| Formula | Space group | System | Theory | Remark | Result | lab value |
|---|---|---|---|---|---|---|
| tetragonal barium dioxide(110) | - | t_film = 13.3 Å | PET-MAD-S 1.6+D3(BJ) (machine-learned potential) | - | surface energy per unit area 0.64 J/m2 | - |
| MoP2 | C2/m | (100) surface, 14.7 Å film | MACE-MPA-0 (machine-learned potential) | - | surface energy per unit area 1.50 J/m2 | - |
| cubic palladium diselenide(111) | - | t_film = 7.3 Å | PBE | - | surface energy per unit area 0.57 J/m2 | - |
| InGaSb2 | P3m1 | - | AM05 | doubtful: it includes the strain energy of another functional's geometry | ΔH_f -0.10 eV atom⁻¹ | - |
| Co2Cu3(001) | No. 71 | t_film = 18.9 Å | LDA | - | electron work function 4.13 eV | - |
| CuAuSn(001) | No. 139 | t_film = 19.2 Å | r²SCAN | doubtful | DOS within ~0.2 eV of E_F 0.332 states/eV per atom | - |
| wurtzite zinc monosulfide(11-20) | No. 186 | t_film = 5.8 Å | PET-OMAD-S (machine-learned potential) | - | surface energy per unit area 0.49 J/m2 | - |
| LaThZn | No. 46 | - | PET-MAD-S 1.6 (machine-learned potential) | doubtful: it relaxed to a cell whose proportions differ from the given one's by over 8% | θ_D from elastic constants 144.8 K | - |
| boron subphosphide (B6P) | No. 166 | neutral B vacancy (next to 6 B), supercell of 28 atoms, under phosphorus-rich conditions | PBE+D3(BJ) | doubtful: it includes the strain energy of another functional's geometry | formation energy 4.74 eV | - |
| Li8SrCaB4O12 | No. 10 | - | PBE | - | ΔH_f -2.46 eV atom⁻¹ | - |
| willemite-II trisilicon tetranitride | No. 220 | neutral native N interstitial, supercell of 28 atoms | HSE06 | - | calculated largest spacing between adjacent energy levels near the Fermi level 2.005 eV; calculated highest occupied to lowest unoccupied eigenvalue gap 1.737 eV; net magnetic moment of the simulation cell (spin only) 1 μ_B; largest on-site spin moment 0.382 μ_B | undoped Si3N4 (amorphous): band gap 5.0 eV (approximate value) |
| monoclinic KO3Cl | No. 11 | - | r²SCAN | - | lattice parameter a 4.656 Å; b 5.569 Å; unit-cell edge length c 6.902 Å; D_calc 2.390 g/cc; mean nearest-neighbour distance 1.752 Å; interaxial angle β in the conventional cell 107.9 degrees | a = 4.657, b = 5.591, c = 7.099 Å (single crystal, single-crystal X-ray diffraction, on the paper's own axes), density 2.34 g/cm³ (monoclinic) |